First-principles data

vdW-DF-cx predicts that RhGe in Pnma has an enthalpy of formation of -0.56 eV per atom. In experiments on RhGe (Pnma), the formation enthalpy is -110 kJ/mol (by direct synthesis calorimetry).

PBEsol predicts that rhombohedral B4C has a volume per atom of 7.3 Å³/atom.

r2SCAN0 gives paraelectric SbSI in Pnma (remark: of the electrons alone, at long wavelengths) a refractive index of 2.72 and a Δn of 0.977. Experimentally, SbSI (phase not stated) has a refractive index of 3.8 (greatest principal value).

PBE0 gives Na7Co2O6 in C2/c a volume per atom of 14.3 Å³/atom. In the lab, Na7Co2O6 (C2/c) shows a volume of 14.47 Å³/atom (diffraction).

revPBE gives zinc-blende InP in F-43m a computed lowest direct bandgap of 0.43 eV. Experimentally, InP (F-43m) has a band gap of 1.3 eV (sphalerite).

MS2 predicts that Ti4Ni2O in Fd-3m has a volume per atom of 12.7 Å³/atom. As measured, Ti4Ni2O (Fd-3m) has a volume of 12.98 Å³/atom (diffraction).

rVV10 gives body-centered orthorhombic BeH2 an enthalpy of formation of -0.12 eV per atom. Experimentally, BeH2 (phase not stated) has a formation enthalpy of -4.6 kcal/mol, or -0.0665 eV/atom (298.15 K).

B3LYP gives 1T-ZrSe2 (remark: it relaxed far from the starting structure) an ω_max(Γ) with LO-TO splitting of 255 cm^-1.

revPBE+D3 gives B2 YIr in Pm-3m a volume per atom of 19.3 Å³/atom. In experiments on it, the volume is 19.65 Å³/atom (diffraction).

r2SCAN predicts that GdRh2 in Fd-3m has a volume per atom of 17.8 Å³/atom.

vdW-DF2 predicts that magnetite (Fe3O4) has a c33 of 209 GPa, a c44 of 59.4 GPa and a c66 of 59.4 GPa. When it is measured, the C44 is 97.1 GPa (magnetite, single crystal, 298 K).

HSEsol predicts that pseudobrookite-type MgTi2O5 has a computed lowest direct bandgap of 4.58 eV. Experiment gives it a band gap of 3.4 eV (pseudobrookite).

HSEsol predicts that La4Ni3O10 in Cmce has a magnetic moment of 0.24 μB/atom.

LAK predicts that Pt2Al3 in P-3m1 has a unit-cell parameter a of 4.230 angstrom and a c of 5.215 angstrom. As measured, it has a = 4.207, c = 5.173 Å (Ni2Al3 type, powder XRD with LaB6 standard).

vdW-DF-cx predicts that rock-salt CrN in Fm-3m (remark: in the listed cell's axes, as a mean over any domains of the calculated Pmmn structure) has a c11 of 591 GPa, a c12 of 110 GPa, a c13 of 110 GPa, a c33 of 591 GPa, a c44 of 119 GPa and a c66 of 119 GPa. In the lab, CrN (Fm-3m) shows a C11 of 540 GPa (film, X-ray diffraction strain analysis of a polycrystalline coating).

revPBE+D3 predicts that C15 GdPt2 has an enthalpy of formation of -1.09 eV per atom. In the lab, GdPt2 (Fd-3m) shows a formation enthalpy of -299.9 kJ/mol (powder, direct synthesis calorimetry).

LAK predicts that wurtzite-derived Zn2PN3 has a computed energy gap of 3.24 eV. In experiments on Zn2PN3 (Cmc21), the band gap is 3.8 eV (powder, 295 K, diffuse reflectance).

HSE06 gives Ba2B10O17 in P-1 (remark: it relaxed far from the starting structure) a computed energy gap of 7.50 eV.

HSEsol gives montebrasite (LiAl(PO4)(OH)) an ε_inf of 2.62.

RPBE gives scheelite-type CaMoO4 an enthalpy of formation of -2.42 eV per atom. Experiment gives it a formation enthalpy of -1546 kJ/mol (tetragonal, 298 K).

HSE06 gives siderite (FeCO3) (r2SCAN-optimized structure) (remark: on the structure from r²SCAN, of the electrons alone, at long wavelengths) a refractive index of 1.80 and a Δn of 0.225. In the lab, it shows a refractive index of 1.789 (calcite type, geometric mean of ordinary (twice) and extraordinary indices) and a size of the birefringence of 0.24 (siderite, at 589 nm).

optB88-vdW gives Na2MnGe2Se6 in I4/mcm a Mn spin moment of 4.11 μ_B.

RPBE gives Tb3Fe5O12 in Ia-3d a volume per atom of 12.4 Å³/atom. Experiment gives it a volume of 12.02 Å³/atom (diffraction).

BLYP predicts that L12 ZrRh3 has a volume per atom of 16.2 Å³/atom. In experiments on ZrRh3 (Pm-3m), the volume is 15.06 Å³/atom (diffraction).